Computed values

According to PBE, ordered Nb₀.₅Ta₀.₅C [R3̄m] has a density of states within about 0.2 eV of the Fermi level of 0.336 states/eV per atom and a mean Fermi velocity of 7.475 10⁵ m/s.
According to PET-OMat-S (machine-learned potential), NbScSi₂ [Pmc2₁] ((001) biaxial strain, ε_∥ = -1.5%, ε_⊥ = 0) has an energy relative to the unstrained cell of 8.255 meV/atom and a mean in-plane stress, positive in tension of -5.525 GPa.
At the r²SCAN+SOC level, AgAu₂Sb₂ [I4/mmm] shows a density of states within about 0.2 eV of the Fermi level of 0.457 states/eV per atom.
As measured, BrTl (Fm-3m) has a = 6.56 Å (film). As measured, BrTl (cubic, Pm-3m) has a density of 7.5 g/cm³. According to PBEsol, rock salt BrTl [Fm3̄m] has a density of 6.699 g/cm³, a mean distance to the nearest neighbour of 3.278 Å, a lattice constant a of 6.557 Å and a mean distance from the Br site to its 6 nearest neighbours of 3.278 Å.